First-principles data

wurtzite GaN (P63mc), (10-10) surface, 5.6 Å film | GGA-PBE | specific surface energy 1.40 J/m^2
(112̄0)-oriented Nb₂TaN₃ surface (No. 187), 8.8 Å film | GGA-PBEsol | density of states within about 0.2 eV of the Fermi energy 0.541 states/eV per atom
In₅P₃As₂ (No. 8) | r2SCAN meta-GGA | unit-cell edge length a 7.329 Å | lattice constant b 21.16 Å | cell length c 4.230 Å
AuPt (No. 166) | GGA-PBEsol | density of states within about 0.4 eV of the Fermi energy 0.632 states/eV per atom
CdSiSeTe₂ (No. 160) | rev-vdW-DF2 | mean atomic volume 26.2 Å³/atom
BaPI (Cc), (010) surface, 10.2 Å film | GGA-PBE (remark: doubtful: the cells may differ in a second way, such as a distortion that only some of them made, so their differences needn't come from the stated change) | workfunction 4.20 eV
ZnP2O6 (C2/c), (001) surface, 7.1 Å film | RPBE | specific surface energy 0.99 J/m^2
(110)-oriented Rh₂WTi surface (No. 123), 9.8 Å film | PET-OMAD-S (machine-learned potential) | specific surface energy 2.55 J/m^2
GeC2Si5 (Amm2), neutral Ge vacancy, 32-atom cell | WC (remark: doubtful: the average over energy may be far from the value at the Fermi level itself, and can even change the other way) | density of states within about 0.4 eV of the Fermi energy 0.172 states/eV per atom
tetragonal barium titanate (No. 99) | r2SCAN meta-GGA | mean atomic volume 13.0 Å³/atom; vs measured: volume = 12.85 Å³/atom (diffraction)
TaTiSi₄ (No. 11), neutral titanium vacancy (V_Ti), 24-atom cell, from the pure elements | r2SCAN meta-GGA | E_f 1.98 eV
V₂ZnMgF₁₀ (No. 5) | GGA-PBEsol | ΔEf -2.79 eV atom⁻¹